Calculated properties

Within GLLB-SC, InGa3O6 (R3) (+3% biaxial strain in the (0001) plane, other dimensions held) is found to have a calculated band gap of 3.8 eV. Measurements on In0.5Ga1.5O3 (alloy, monoclinic beta-Ga2O3 type (dominant), C2/m) find a band gap of 4.55 eV (film).
sulfur (S) (Pmma, orthorhombic) was studied in DFT-PBE, where its calculated band gap equals 0.0 eV. Experiment gives S (Fddd) a band gap of 2.5 eV.
Within DFT-r2SCAN, CdTiO3 (Pnma) is found to have a calculated band gap of 2.6 eV. Experiment gives it a band gap of 2.8 eV (powder, diffuse reflectance).
Within optB88-vdW, a sheet of ZrNBr is found to have a calculated band gap of 1.8 eV.
rutile titanium dioxide was studied in PBEsol0, where its calculated band gap equals 4.0 eV. Measurements on TiO2 (P42/mnm) find a band gap of 3.0 eV (rutile, bulk).
Within PBE0@PBE, tin disulfide (SnS2) (I-42d, tetragonal) is found to have a calculated band gap of 3.5 eV. Measurements on SnS2 (P-3m1) find a band gap of 2.31 eV.
tin carbide (SnC) (P63mc, hexagonal) (+3% uniaxial strain along [1-100]) was studied in HSE03, where its calculated band gap equals 1.4 eV.
Within B3LYP, ScAl2N3 (Cmc21, orthorhombic) is found to have a calculated band gap of 4.7 eV.
Within DFT-HSE06, Ga2AlAs3 (P3m1, trigonal) is found to have a calculated band gap of 1.7 eV.
Within DFT (LDA), LaYAl2O6 (R32, rhombohedral) is found to have a calculated band gap of 4.5 eV.
AlN (Fm-3m) was studied in revPBE, where its calculated band gap equals 4.5 eV. When AlN (P63mc) is measured, the band gap is 6.1 eV (direct).
LiMg2 (P-3m1) (+2.25% uniaxial strain along [11-20]) was studied in PBE+D3(BJ), where its calculated band gap equals 0.0 eV.